Calculated properties

- tricesium phosphate (Cs3PO4) (Pnma, no. 62), spin-unpolarized: r2SCAN V/N 22.1 Å3/atom
- TlTiOF3 (Pmm2, no. 25): r2SCAN V/N 15.9 Å3/atom
- LiMn2FeO6 (R3): r2SCAN+U V/N 9.4 Å3/atom
- TlLuTe2 (R-3m): r2SCAN+rVV10 V/N 33.2 Å3/atom
- MgHfBi (I4/mmm, no. 139): r2SCAN V/N 24.1 Å3/atom
- Ti4NbC4N (R-3m, no. 166): r2SCAN V/N 10.2 Å3/atom
- TlTaWO6 (Imma, no. 74): r2SCAN V/N 15.4 Å3/atom
- LuTcB4 (P6/mmm, no. 191): r2SCAN V/N 9.7 Å3/atom
- PbFCl-type barium fluoride iodide: r2SCAN+rVV10 V/N 28.5 Å3/atom [expt.: volume 28.74 Å³/atom (diffraction)]
- yttrium(III) chloride (YCl3) (P63/m, no. 176): r2SCAN V/N 24.3 Å3/atom [expt.: YCl3 (C2/m): volume 31.05 Å³/atom (diffraction)]
- K3TaSe4 (I-43m, no. 217): r2SCAN V/N 32.5 Å3/atom
- KSrP (P-62m, no. 189): r2SCAN+rVV10 V/N 30.9 Å3/atom